First-principles data

Formula  Space group  System  Functional  Remark  Result  observed
rock-salt YSb  Fm3̄m  (001) surface, 18.6 Å film  LDA  -  density of states within about 0.2 eV of the Fermi level 0.122 states/eV per atom  -
stannite-type Cu₂FeGeS₄  -  neutral antisite Fe on the Ge sublattice, 32-atom cell, from the pure elements  PBEsol  not the ground state; doubtful: it includes the strain energy of another functional's geometry  defect formation energy 0.9 eV  -
PtBiTe  P2₁3  (001) surface, 13.5 Å film  optB88-vdW  doubtful: it includes the strain energy of another functional's geometry  surface energy 0.6 J/m2  -
HfZrO₄  P2₁/c  (010) surface, 7.3 Å film  HSE06@PBE  -  ionization energy 8.7 eV  -
Bi₂Sb₂Se₃Te₃  -  two-dimensional crystal  LDA  doubtful  electron affinity 5.3 eV  -
AgCdVO₄  Pnma  Mg on the Ag site, 1 in 4  PBE0  doubtful: the moment doesn't fit the electron count, so bands are partly filled on this k-mesh  calculated widest gap near the Fermi level 2.513 eV; calculated gap between filled and empty levels 0.000 eV; net spin moment of the cell 0.500 μB; largest spin moment on one atom 0.515 μB  -
Y₃ScCu₄  Im3̄m  Sr on the Sc site, 1 in 4  PBE  -  density of states within about 0.4 eV of the Fermi level 0.752 states/eV per atom  -
Ta3NbC3Si  Immm  neutral Ta vacancy (next to 5 C and 1 Si), 32-atom cell, from the pure elements  PBE  -  defect formation energy 1.0 eV  -
SnGeSTe  R3m  (11-20) surface, 4.2 Å film  PBEsol  -  surface energy 0.2 J/m2  -
K4SeTe  R-3m  (11-20) surface, 5.6 Å film  PBE  -  electron affinity 1.7 eV  -
TiCuAl3  P3m1  -  PET-OMat-S (machine-learned potential)  -  energy of formation -0.1 eV/atom  -
CoNi₃Si₈  Cmmm  Fe on the Ni site (site 1 of 2), 1 in 6  PBEsol  -  substitution energy -0.4 eV  -
CdZn3O4  P3m1  neutral O vacancy (site 2 of 4), 32-atom cell  r²SCAN  -  calculated widest gap near the Fermi level 0.456 eV; calculated gap between filled and empty levels 0.456 eV  CdZn3O4 (alloy, P63mc): band gap = 2.46 eV (film, near-band-edge luminescence)
WGeSi  I4mm  Hf on the W site, 1 in 9  PBE  -  lattice constant a 3.303 Å; lattice constant c 8.151 Å; mean distance from the doped site to its 10 nearest neighbours 2.737 Å; change in volume per atom 1.798 %  -
Ti  Fm-3m  (111) surface, 14.2 Å film  PBE  -  surface energy 1.8 J/m2  Ti (phase not stated): mean surface energy = 1.69 J/m² (at melting point)
Janus PtSSe  P3m1  sheet, 3 layers  PBE+D3(BJ)  -  mean distance to the nearest neighbour 2.448 Å; height between the outermost atoms 12.13 Å; mean spacing of the layers 4.798 Å  -